First-principles data

[r2SCAN+rVV10] Cs2Hg3I8 (Cm): volume = 44.6 Å³ per atom [experimental value: volume 45.23 Å³/atom (294 K, diffraction)]
[DFT (PBE)] 3C-gallium monophosphide: volume = 20.9 Å³ per atom [experimental value: volume 20.24 Å³/atom (diffraction)]
[r2SCAN+rVV10] TiMoP2 (P-6m2): volume = 14.7 Å³ per atom
[DFT (PBE)] Tm2Ir5B2 (R-3m): volume = 15.0 Å³ per atom
[r2SCAN meta-GGA] CoNi4Zn2Al3 (P4/mmm), no spin: volume = 11.6 Å³ per atom
[PBE+U] NaMn2CrO6 (C2/c): volume = 12.8 Å³ per atom
[r2SCAN meta-GGA] Co2PtBe2 (I4/mmm): volume = 10.3 Å³ per atom
[r2SCAN meta-GGA] Li3BN2 (P-3m1): volume = 12.0 Å³ per atom [experimental value: Li3BN2 (P42/mnm): volume 9.45 Å³/atom (diffraction)]
[r2SCAN+U] La2CuFeO6 (P2_1/c): volume = 11.8 Å³ per atom
[r2SCAN+rVV10] KLaTc2O6 (R-3): volume = 12.3 Å³ per atom
[r2SCAN meta-GGA] Bi2Cd3O6 (P-1): volume = 16.3 Å³ per atom
[r2SCANh] La2MoH6 (Fm-3m): volume = 12.1 Å³ per atom
[r2SCAN meta-GGA] LiCoSb (F-43m), NSP calculation: volume = 16.6 Å³ per atom
[r2SCAN meta-GGA] NdThOs3Si3 (P4/nmm), NSP calculation: volume = 18.6 Å³ per atom
[r2SCAN+rVV10] Fe2OCl4 (C2/m): volume = 25.6 Å³ per atom
[r2SCAN+U] Li5Ni13O18 (C2/m): volume = 8.8 Å³ per atom